Pb₂NbTiO₆ (space group R3m); r2SCAN; electronic density of states near the Fermi level (within about 0.2 eV) 0.263 states/eV per atom
Ag2CoSn (space group Pm); SevenNet-0 (machine-learned potential) (remark: doubtful: it relaxed to a cell whose proportions differ from the given one's by over 8%); heat of formation 0.14 eV/atom
TaMoIr3Co3 (space group Amm2), -1.5% biaxial strain in the (010) plane; PBEsol; electronic density of states near the Fermi level (within about 0.2 eV) 0.711 states/eV per atom; strain-induced change in total energy 11.93 meV atom⁻¹; average in-plane normal stress (+ tensile, − compressive) -9.617 GPa
Fe₃Ni (space group Pm3̄m), cell parameters taken from Fe₃Pt; PBE; magnetic moment per atom 2.15 μ_B/atom
SnPb2SeTe2 (space group P-3m1), -1.2% uniaxial strain along [11-20]; PBEsol; volume 30.8 Å^3/atom
Ta₃NbC₄ (space group C2/m), [001] axis strained uniaxially by +0.5%; PBE; electronic density of states near the Fermi level (within about 0.2 eV) 0.340 states/eV per atom; strain-induced change in total energy 0.400 meV atom⁻¹; σ (uniaxial, tension positive) 2.362 GPa
AgCu₃O₂ (space group R3̄m); PBE+D3(BJ); conduction-band effective mass 1.13 m0
LiAg2Al2 (space group P4/nmm); PET-OMAD-S (machine-learned potential); frequency of the lowest Γ-point optical mode (negative values denote imaginary frequencies) 38.86 1/cm
AgPdAl₂ (space group Fm3̄m), cell parameters taken from LiPdAl₂; revPBE (remark: without LO-TO splitting); ω_max(Γ) 282 1/cm
zinc-blende InP (space group F-43m); PET-MAD-S 1.6 (machine-learned potential); volume 25.7 Å^3/atom [measured: volume 25.03 Å³/atom (diffraction)]
CoFe (space group R3̄m); LDA; magnetic moment per atom 1.83 μ_B/atom [measured: Fe0.5Co0.5 (Pm-3m): saturation moment per atom 2.42 μB (magnetization)]
HfTaWN₃ (space group Imm2); PBE (remark: doubtful: it includes the strain energy of another functional's geometry); heat of formation -0.79 eV/atom
Hf₃W₃Zr₂C₄ (space group P3m1), (0001) biaxial strain, ε_∥ = +3.6%, ε_⊥ = 0; PET-MAD-S 1.6 (machine-learned potential); strain-induced change in total energy 46.83 meV atom⁻¹; average in-plane normal stress (+ tensile, − compressive) 13.27 GPa
willemite-II Si3N4 (space group I-43d); PBE+D3; computed lowest direct band-gap energy E_dir 4.274 eV [measured: Si3N4 (cubic spinel, Fd-3m): band gap 4.8 eV (powder, soft X-ray absorption and emission spectroscopy)]
Mg₂PtO₄ (space group Imma), [001] axis strained uniaxially by -0.75%; LDA; lattice parameter a 5.885 Å; b 6.115 Å; c lattice constant 8.355 Å; crystallographic density D_x 6.797 g/cm3; avg. NN distance r_NN 1.981 Å; distance from oxygen to the closest atom in its first coordination shell 1.929 Å
CoPtAgAl (space group P4mm); PBE (remark: without LO-TO splitting); ω_max(Γ) 271 1/cm
CaF2 (space group Fm-3m), +6.75% shear strain between [001] and [110]; r2SCAN; conduction-band effective mass 0.56 m0
Fe₂RhCo (space group Cmmm), biaxial ε_∥ = +1.5%, (100) plane; PW91; electronic density of states near the Fermi level (within about 0.2 eV) 0.888 states/eV per atom; spin polarization around the Fermi energy -62.16 %; highest spin magnetic moment among all atomic sites 2.944 μ_B
GaAlO3 (space group Cm), +3% biaxial strain in the (100) plane, other dimensions held; PET-OMat-S (machine-learned potential); strain-induced change in total energy 21.45 meV atom⁻¹; average in-plane normal stress (+ tensile, − compressive) 10.36 GPa
Ti₂Ag (space group I4/mmm), biaxial ε_∥ = -1%, (001) plane; PBEsol; electronic density of states near the Fermi level (within about 0.2 eV) 0.766 states/eV per atom; mean magnitude of the group velocity on the Fermi surface 3.198 10⁵ m/s; strain-induced change in total energy 1.204 meV atom⁻¹; average in-plane normal stress (+ tensile, − compressive) -0.973 GPa
zinc-blende gallium antimonide; r2SCAN; conduction-band effective mass 0.03 m0 [measured: electron mass 0.042 m_e]
ZnSnSb2 (space group I-42d); HSEsol; computed lowest direct band-gap energy E_dir 0.425 eV [measured: band gap 0.4 eV (chalcopyrite, 298 K)]
RbCuMnN₂ (space group P4̄m2), at 4.5 GPa; PBE; magnetic moment per atom 0.60 μ_B/atom
LiBaBi (space group P6̄2m), [0001] axis strained uniaxially by +2%; PBE; frequency of the lowest Γ-point optical mode (negative values denote imaginary frequencies) 40.66 1/cm
TiRuAs (space group P6̄2m), at 2 GPa; PBEsol; electronic density of states near the Fermi level (within about 0.2 eV) 0.762 states/eV per atom
Ga₅AlAsSb₅ (space group Cm); PBEsol (remark: doubtful: it includes the strain energy of another functional's geometry); heat of formation -0.13 eV/atom
HfGe₄SiN₈ (space group C2/m); PET-OMat-S (machine-learned potential); heat of formation -0.33 eV/atom
In₂GaAlN₄ (space group P3m1); GLLB-SC; harmonic average of the effective mass of holes over crystal directions 0.451 m0
NaMn₃O₆F (space group R3̄); r2SCAN; highest spin magnetic moment among all atomic sites 2.970 μ_B
CuPt-ordered InGaP₂; HSE06; computed bandgap energy 1.32 eV [measured: band gap 1.85 eV (CuPt-ordered, 298 K, ordered alloy, smallest gap observed)]
Fe₃Ge (space group Pm3̄m), [110] axis strained uniaxially by -1%; PBEsol; magnetic moment per atom 1.56 μ_B/atom [measured: unstrained Fe3Ge (cubic, Pm-3m): saturation moment per atom 1.65 μB]
half-Heusler TiPtGe (space group F-43m), -0.8% biaxial strain in the (001) plane; PBEsol; crystallographic density D_x 10.17 g/cm3; avg. NN distance r_NN 2.558 Å; distance from platinum to the closest atom in its first coordination shell 2.558 Å; maximum distance from Pt to its first-shell neighbors 2.558 Å; lattice strain perpendicular to the (001) planes 1.018 %